When ZnDyCsTe3 [Cmcm] (anion: Te) is calculated with r2SCAN meta-GGA, the hydrolysis reaction energy ΔE for H2Te generation is -0.48 eV per H₂O. When rock-salt TaC [Fm-3m] (pH: 7) is calculated with a Pourbaix diagram (r2SCAN, with tabulated energies of ions and oxides), the thermodynamic driving force for aqueous decomposition at pH 7 and a potential of 0 V is 1.45 eV atom⁻¹, the atomic fraction lost to dissolution or gas evolution at pH 7 and 0 V (excluding O and H) is 50 % and the V(O-containing solid products)/V(parent) at pH 7, E = 0 V is 1.9.